Calculated properties

We ran PET-OMat-S (machine-learned potential) on Ni3 Ti1 (space group R-3m) and found that its V/N is 11.7 Å3/atom. In experiments on Ni3 Ti1 (P63/mmc), the volume is 11.67 Å³/atom (diffraction).
We ran r2SCAN+D3(BJ) on β-acetonitrile (C2H3N) (space group Cmc21) (+1.5% uniaxial strain along [010]) and found that its V/N is 9.6 Å3/atom. As measured, unstrained C2H3N (Cmc21) has a volume of 10.74 Å³/atom (206 K, diffraction).
We ran TM on Cr2 Si2 Y1 (space group I4/mmm) (-1% biaxial strain in the (001) plane) and found that its V/N is 15.7 Å3/atom.
We ran r2SCAN+D3(BJ) on Hf1 Se10 Zr1 (space group Amm2) (-2.4% biaxial strain in the (001) plane) and found that its V/N is 25.1 Å3/atom.
We ran rev-vdW-DF2 on Mo1 Pb2 S4 Se2 (space group P-3m1) (remark: doubtful: it relaxed to a cell whose proportions differ from the given one's by over 8%) and found that its V/N is 22.6 Å3/atom.
When Au1 Co1 Cu3 In1 (space group P3m1) is calculated with DFT (r2SCAN), the V/N is 14.1 Å3/atom.
We ran hybrid DFT (HSE06) on tetragonal cesium lead bromide and found that its V/N is 41.3 Å3/atom. Experiment gives CsPbBr3 (Pnma) a volume of 39.83 Å³/atom (diffraction).
We ran MACE-MPA-0 (machine-learned potential) on Mn2Pt3Ni2 (space group R3m) and found that its V/N is 14.1 Å3/atom.
We ran PET-OMat-S (machine-learned potential) on S4 Sn1 W1 (space group Pmma) (remark: doubtful: the cells may differ in a second way, such as a distortion that only some of them made, so their differences needn't come from the stated change) and found that its V/N is 21.7 Å3/atom.
We ran DFT (r2SCAN) on Ag2 O3 Se1 Si1 Sr1 (space group P1) and found that its V/N is 17.2 Å3/atom.
We ran rev-vdW-DF2 on AgInS (space group Ima2) (remark: doubtful: it relaxed to a cell whose proportions differ from the given one's by over 8%) and found that its V/N is 26.2 Å3/atom.
When S7 Se1 Sn2 Ta2 (space group P3m1) is calculated with r2SCAN+rVV10, the V/N is 21.6 Å3/atom.
We ran r2SCAN50 on Al5 As3 In1 P3 (space group P3m1) and found that its V/N is 21.9 Å3/atom.
When NaLiAuF6 (space group P-31c) is calculated with OFR2, the V/N is 12.8 Å3/atom.
When half-Heusler ErNiBi (space group F-43m) is calculated with MACE-MPA-0 (machine-learned potential), the V/N is 22.5 Å3/atom.
When I6 Na1 Ta1 (space group C2/m) (-1% biaxial strain in the (010) plane) is calculated with HSE06+D3, the V/N is 40.1 Å3/atom.
When Al1 Cr5 (space group C2/m) is calculated with hybrid DFT (HSE06), the V/N is 11.6 Å3/atom.
We ran PET-MAD-S 1.6 (machine-learned potential) on Mg2 Sn1 Te5 Zn2 (space group I-4m2) and found that its V/N is 33.7 Å3/atom.
We ran DFT (r2SCAN) on F6 Ti1 Y1 (space group Fm-3m) and found that its V/N is 17.8 Å3/atom.
When Al4NP2As (space group P3m1) is calculated with DFT (r2SCAN), the V/N is 18.3 Å3/atom.
We ran LAK on Ge2 Ta1 V2 (space group P4/mbm) (+2% uniaxial strain along [100]) and found that its V/N is 15.3 Å3/atom.
We ran DFT (r2SCAN) on Be1 Se2 Te1 Zn2 (space group P3m1) (+2.25% biaxial strain in the (10-10) plane) and found that its V/N is 23.4 Å3/atom.
When Mn5 Si1 Sn2 (space group Cmmm) is calculated with DFT-PBEsol, the V/N is 12.9 Å3/atom.
We ran DFT-PBEsol on InGaP2 (space group P3m1) (-3% biaxial strain in the (0001) plane) and found that its V/N is 21.7 Å3/atom.